Computed values

According to DFT-r2SCAN, V2TeO7 (space group #29) has a volume of 17.9 Å³/atom. At the r²SCAN+rVV10 level, the barium ruthenium germanide Ba2RuGe3 (space group #189) shows a volume of 26.1 Å³/atom. According to r²SCAN+rVV10, the tin germanide SnGe4 (space group #88) has a volume of 24.8 Å³/atom. At the DFT-r2SCAN level, the zirconium osmium iridium antimonide Zr2OsIrSb2 (space group #115) shows a volume of 21.2 Å³/atom. According to DFT-r2SCAN, the manganese iron silicide Mn3Fe3Si2 (space group #160) has a volume of 11.9 Å³/atom. According to DFT-r2SCAN, Mg2FeTi3N6 (space group P2/m) has a volume of 9.7 Å³/atom. According to DFT-r2SCAN, the nickel cadmium zinc boride Ni6CdZnB4 (space group #181) has a volume of 9.8 Å³/atom. At the DFT-HSE06 level, ZnGaON (space group Pmn21) shows a volume of 11.6 Å³/atom. At the r²SCAN+rVV10 level, LiIn4Al3As6Te2 (space group P-4) shows a volume of 26.8 Å³/atom. According to DFT-HSE06, K2GeSi10 (space group #40) has a volume of 21.2 Å³/atom. At the DFT-r2SCAN level, the terbium platinum germanide TbPtGe (space group #62) shows a volume of 19.4 Å³/atom. Experiment gives it a volume of 18.98 Å³/atom (diffraction). At the r²SCANh level, HgIn14Ge6S28 (space group #1) shows a volume of 23.6 Å³/atom. At the DFT-HSE06 level, AgMn14S14At (space group #5) shows a volume of 23.1 Å³/atom. According to r²SCAN+rVV10, InSn2Te2I (space group #63) has a volume of 33.0 Å³/atom. According to r²SCAN+rVV10, Sr3P2H4 (space group #12) has a volume of 19.3 Å³/atom. According to r²SCAN+U, the copper titanium oxide Cu2Ti5O11 (space group #2) has a volume of 12.9 Å³/atom. According to HSE06+D3, Pb4Sb5AsO18Br2 (space group P3) has a volume of 16.1 Å³/atom. According to DFT-r2SCAN, sulvanite-type Cu3TaS4 has a volume of 20.7 Å³/atom. At the DFT-r2SCAN level, CuZr8N8S5 (space group #160) shows a volume of 14.7 Å³/atom. According to DFT-r2SCAN, TbMoSi (space group Pmmn) has a volume of 19.5 Å³/atom. At the DFT-r2SCAN level, LaSc18Hf5N24 (space group P-3m1) shows a volume of 11.7 Å³/atom. At the DFT-r2SCAN level, ZrNi (space group Pnma) shows a volume of 16.6 Å³/atom. In experiments on ZrNi (Cmcm), the volume is 16.65 Å³/atom (diffraction). According to r²SCAN+rVV10, the barium magnesium oxide Ba2MgO3 (space group #71) has a volume of 17.4 Å³/atom. According to HSEsol, the cesium tin telluride Cs3SnTe3 (space group #15) has a volume of 45.7 Å³/atom. As measured, it has a volume of 45.48 Å³/atom (223 K, diffraction).